{"formula": "Ag2BSe4Tl", "sg": "I-4", "xc": "DFT (PBEsol)", "lowest optical phonon at the zone centre (negative if imaginary) [cm⁻¹]": 18.55}
{"formula": "Ca2GePSn2", "sg": "P4mm", "xc": "optB88-vdW", "density of states within about 0.2 eV of the Fermi level [states/eV per atom]": 0.447}
{"formula": "Au2Al2Se3Te", "sg": "C2", "xc": "r²SCAN+D3(BJ)", "remark": "without LO-TO splitting", "highest zone-center phonon [cm⁻¹]": 371}
{"formula": "Ag3Au2", "sg": "R-3m", "case": "constrained to the Ni2Ag3 lattice", "xc": "DFT (r2SCAN)", "density of states within about 0.2 eV of the Fermi level [states/eV per atom]": 0.234}
{"formula": "Al3CoNiRu", "sg": "P4mm", "case": "(001) biaxial strain, ε_∥ = +2%, ε_⊥ = 0", "xc": "MS-B86bl", "density of states within about 0.2 eV of the Fermi level [states/eV per atom]": 0.361, "energy relative to the unstrained cell [meV/atom]": 12.20, "mean in-plane stress, positive in tension [GPa]": 7.822}
{"formula": "GaIrNb", "sg": "P-62m", "xc": "HSE12s", "density of states within about 0.2 eV of the Fermi level [states/eV per atom]": 0.312}
{"formula": "Hf3SSeTe4", "sg": "P3m1", "xc": "rev-vdW-DF2", "density of states within about 0.2 eV of the Fermi level [states/eV per atom]": 0.197}
{"formula": "CaMo2O5", "sg": "P2_1/m", "case": "under biaxial strain of -1.5% in the (100) plane", "xc": "DFT-LDA", "density of states within about 0.4 eV of the Fermi level [states/eV per atom]": 0.432}
{"formula": "I2Li4O", "sg": "I4/mmm", "case": "constrained to the Li4OBr2 lattice", "xc": "DFT (r2SCAN)", "static dielectric constant": 8.8}
{"formula": "LaWN3", "sg": "P21/m", "xc": "B3PW91", "computed band gap [eV]": 3.05, "experiment": "LaWN3 (R3c): band gap 1.2 eV (powder)"}
{"formula": "BiMnRu2", "sg": "Fm-3m", "xc": "SevenNet-0 (machine-learned potential)", "formation energy [eV per atom]": 0.19}
{"formula": "Nb2TaV3", "sg": "R-3m", "xc": "SevenNet-0 (machine-learned potential)", "formation energy [eV per atom]": 0.06}
{"formula": "PdNiGe", "sg": "P4/nmm", "case": "+0.5% uniaxial strain along [001]", "xc": "DFT (PBEsol)", "resistivity times mean free path, ρλ (along c) [10⁻¹⁶ Ω m²]": 32.20, "energy relative to the unstrained cell [meV/atom]": 0.232, "uniaxial stress, positive in tension [GPa]": 1.067}
{"formula": "MoNbSeTe3", "sg": "P3m1", "xc": "optB86b-vdW", "remark": "doubtful: it includes the strain energy of another functional's geometry", "formation energy [eV per atom]": -0.45}
{"formula": "half-Heusler GeNiZr", "sg": "F-43m", "xc": "DFT-LDA", "electron effective mass [electron masses]": 0.64}
{"formula": "AsAuO2", "sg": "P2_1/m", "case": "under biaxial strain of -0.8% in the (001) plane", "xc": "DFT (PBEsol)", "lowest optical phonon at the zone centre (negative if imaginary) [cm⁻¹]": 54.86, "mean electronic relative permittivity": 8.322, "long-wavelength refractive index (mean over directions)": 2.885}
{"formula": "InO3Sc", "sg": "P6_3/mmc", "xc": "B1WC", "computed band gap [eV]": 3.38}
{"formula": "AuO2Pd", "sg": "P6_3/mmc", "xc": "AM05", "density of states within about 0.2 eV of the Fermi level [states/eV per atom]": 0.680}
{"formula": "SrSn3O4", "sg": "P-62c", "xc": "PBEsol+D3(BJ)", "electron effective mass [electron masses]": 0.68}
{"formula": "FePt", "sg": "P4/mmm", "case": "constrained to the TaPt lattice", "xc": "DFT (r2SCAN)", "magnetic moment [μB per atom]": 1.81, "experiment": "unstrained FePt (P4/mmm): net moment 1.7 μB/atom"}
{"formula": "WVS3Se", "sg": "P3m1", "case": "+1.5% biaxial strain in the (0001) plane", "xc": "DFT (PBEsol)", "computed band gap [eV]": 0.00}
{"formula": "NTaTi", "sg": "P31m", "xc": "DFT (PBEsol)", "lowest optical phonon at the zone centre (negative if imaginary) [cm⁻¹]": 140.9, "resistivity from phonons at 300 K (in the basal plane) [μΩ cm]": 70.16, "resistivity from phonons at 300 K (along c) [μΩ cm]": 41.28, "electron-phonon coupling constant λ": 0.365, "electrons' mean free path at 300 K [nm]": 4.552}
{"formula": "BiGa2Sr", "sg": "P4/mmm", "xc": "DFT (r2SCAN)", "lowest optical phonon at the zone centre (negative if imaginary) [cm⁻¹]": -58.51}
{"formula": "InMg2SnSr", "sg": "I4mm", "case": "+5.4% [110]/[001] shear strain", "xc": "PET-OMAD-S (machine-learned potential)", "energy relative to the unstrained cell [meV/atom]": 6.669, "shear stress [GPa]": 1.429}
{"formula": "K4Na4OSSe2", "sg": "I4mm", "xc": "DFT (PBEsol)", "remark": "doubtful: the cell and its end members may not have kept one structure", "energy of mixing from K2Na2SSe and K2Na2OSe in the P4mm structure [meV/atom]": -0.201}
{"formula": "Pt2Se5TaTe", "sg": "Cm", "xc": "HISS", "density of states within about 0.4 eV of the Fermi level [states/eV per atom]": 0.154}
{"formula": "Ag2InSm", "sg": "I4/mmm", "xc": "DFT (PBEsol)", "magnetic moment [μB per atom]": 0.00}
{"formula": "B6ScTi2", "sg": "P6/mmm", "case": "constrained to the ScV2B6 lattice", "xc": "DFT (r2SCAN)", "computed band gap [eV]": 0.00}
{"formula": "Au3Cu", "sg": "Pm-3m", "case": "under biaxial strain of +2% in the (110) plane", "xc": "WC", "remark": "doubtful: the k-mesh, or the interpolation on it, may be too coarse", "density of states within about 0.2 eV of the Fermi level [states/eV per atom]": 0.332, "mean Fermi velocity [10⁵ m/s]": 8.352}
{"formula": "BMg", "sg": "R-3m", "xc": "DFT (PBEsol)", "bulk modulus [GPa]": 94}
{"formula": "Cs2HfNa2SSe3", "sg": "P1", "xc": "rev-vdW-DF2", "hole mass (harmonic mean over directions) [m_e]": 2.059}
{"formula": "Cu2S4SnZn", "sg": "P-42m", "xc": "v2-sregTM", "computed band gap [eV]": 0.15}